We ran SevenNet-0 (machine-learned potential) on BaCu4Se3 (Cmcm) and found that its Voigt–Reuss–Hill shear modulus is 17.00 GPa, its VRH Young's modulus is 45.83 GPa, its ν$_{VRH}$ is 0.348, its isotropic aggregate V$_{P}$ is 3.375 km/s, its polycrystalline transverse sound velocity is 1.631 km/s and its Debye temperature derived from elastic moduli is 199.7 K.

As measured, Pt3V (I4/mmm) has a = 3.846, c = 7.796 Å. When TiAl3-type Pt$_{3}$V (spins alternating (001) planes) is calculated with DFT-PBEsol, the a-axis length is 3.844 Å, the length of lattice vector c is 7.793 Å, the mass density is 18.35 g/cm3 and the avg. NN distance r$_{NN}$ is 2.718 Å.

We ran DFT-PBEsol on La$_{4}$SeS$_{3}$O$_{4}$ (Cm) (at 6 GPa) and found that its volume per atom is 18.2 Å³/atom.

When Li$_{8}$Ge (I4/mmm) is calculated with mBEEF, the DOS within ~0.2 eV of E$_{F}$ is 0.303 states/eV per atom.

In experiments on unstrained SiO2 (C2221), the volume is 15.08 Å³/atom (diffraction). We ran DFT-PBEsol on orthorhombic tridymite (silica) (C222$_{1}$) (+0.8% biaxial strain in the (010) plane) and found that its volume per atom is 15.5 Å³/atom.

We ran OFR2 on CuMgRbTe$_{2}$ (I-4m2) (+1% uniaxial strain along [110]) and found that its volume per atom is 29.0 Å³/atom.

When tungsten diarsenide (C2/m) (+2.4% biaxial strain in the (100) plane) is calculated with TM, the reflectance R at λ = 589 nm is 48.43 %, the refractive index at a wavelength of 589 nm is 4.415, the extinction coefficient at 589 nm is 2.219, the refractive index at a wavelength of 193 nm is 1.674 and the extinction coefficient at 193 nm is 2.973.

We ran DFT (r2SCAN) on SnCdBeO$_{4}$ (I-4) and found that its Voigt–Reuss–Hill shear modulus is 36.06 GPa, its VRH Young's modulus is 95.86 GPa, its stiffness matrix element C11 is 173.9 GPa, its stiffness matrix element C12 is 93.21 GPa and its stiffness matrix element C13 is 71.02 GPa.